compound & space group & method & remark & heat of formation [eV/atom] & experiment \\
\hline
SrBi2SnO6 & R32 & SevenNet-l3i5+D3(BJ) (machine-learned potential) & - & -1.6 & - \\
Sr2ZnH6 & I4/mmm & GGA-PBEsol & - & -0.4 & - \\
Ti2CSn MAX phase & P63/mmc & PET-OMat-S (machine-learned potential) & - & -0.8 & - \\
Ge1 Sc2 Se2 Te2 & Imm2, No. 44 & r2SCAN meta-GGA & - & -1.1 & - \\
NbN & P63mc & GGA-PBE & - & -0.8 & NbN (hexagonal): formation enthalpy -56.8 kcal/mol, or -1.23 eV/atom \\
Ge1 Se6 Si1 Sn1 & Cc, No. 9 & SCAN & doubtful: it includes the strain energy of another functional's geometry & -0.3 & - \\
Ba1 Co1 F7 Ga1 & C2, No. 5 & PBE+U & - & -3.2 & - \\
S1 Se5 Sn3 & P3m1, No. 156 & rev-vdW-DF2 & - & -0.4 & - \\
Al2 La1 O6 Sc1 & Fm-3m, No. 225 & RPBE & - & -2.8 & - \\
CaCu5-type YNi$_5$ & - & GGA-PBEsol & - & -0.3 & formation enthalpy -204.6 kJ/mol (298 K, experimental value quoted from Pasturel et al.) \\
Ti2TaHfSi4 & Pmmm & DFT-LDA & doubtful: it includes the strain energy of another functional's geometry & -0.5 & - \\
As1 Nb4 P3 & C2, No. 5 & SevenNet-0 (machine-learned potential) & - & -0.9 & - \\
Sr2TiRuO6 & P4/mmm & MACE-MPA-0 (machine-learned potential) & - & -2.6 & - \\
Ca1 Na3 Se4 Y1 & P-43m, No. 215 & GGA-PBE & - & -1.3 & - \\
H12 N6 O4 Pd1 & C2/m, No. 12 & DFT-LDA & doubtful: it includes the strain energy of another functional's geometry & -0.7 & - \\
Co6 Mo1 W1 & P-6m2, No. 187 & PET-OMat-S (machine-learned potential) & - & -0.1 & - \\